Calculated properties

Within vdW-DF2, hexagonal RhCo6Pt in No. 187 is found to have an average volume per atom of 13.0 Å³ per atom.
Within MS0, tetragonal InPtAu6 in No. 139 is found to have an average volume per atom of 16.9 Å³ per atom.
Within r2SCAN+D3(BJ), orthorhombic Mg2AlSi2 in No. 71 (-1.6% uniaxial deformation along [010]) is found to have an average volume per atom of 17.4 Å³ per atom.
Within r2SCAN, HfZr2Mg3 in I4/mmm is found to have an average volume per atom of 21.5 Å³ per atom.
cubic MgGa3 in No. 221 was studied in LDA, where its average volume per atom equals 17.1 Å³ per atom.
tetragonal PtLi8 in No. 139 was studied in PBEsol, where its average volume per atom equals 17.0 Å³ per atom.
Within MS2, hexagonal RbYbS2 in No. 194 is found to have an average volume per atom of 26.0 Å³ per atom. Experiment gives RbYbS2 (R-3m) a volume of 26.11 Å³/atom (293 K, diffraction).
tetragonal Ti2Ta5 in No. 139 ((100) plane strained biaxially by -2.4%) was studied in SG4, where its average volume per atom equals 17.1 Å³ per atom.
Within PET-MAD-S 1.6 (machine-learned potential), rhombohedral Ni2Se3 in No. 148 is found to have an average volume per atom of 17.4 Å³ per atom.
Within r2SCAN+D3(BJ)-ATM, triclinic C4H6Cl10Ge4 in No. 2 (+1% uniaxial deformation along [010]) is found to have an average volume per atom of 19.6 Å³ per atom.
CoSb2O6 in P-31m was studied in PBEsol, where its average volume per atom equals 11.5 Å³ per atom. Experimentally, CoSb2O6 (P42/mnm) has a volume of 11.14 Å³/atom (diffraction).
Within PBEsol, orthorhombic Fe3SiO in No. 63 is found to have an average volume per atom of 10.2 Å³ per atom.
orthorhombic Nb3Ru6AlAg2 in No. 71 was studied in HSE06, where its average volume per atom equals 14.9 Å³ per atom.
Within HSE06, orthorhombic V2TaGe6 in No. 21 is found to have an average volume per atom of 14.8 Å³ per atom.
Within r2SCAN, hexagonal PtPd15 in No. 187 is found to have an average volume per atom of 15.0 Å³ per atom.
Within r2SCAN, tetragonal Ag2Cu2O3 in No. 141 (at a pressure of 6 GPa) is found to have an average volume per atom of 12.7 Å³ per atom. In the lab, Ag2Cu2O3 (I41/amd) at ambient pressure shows a volume of 13.22 Å³/atom (diffraction).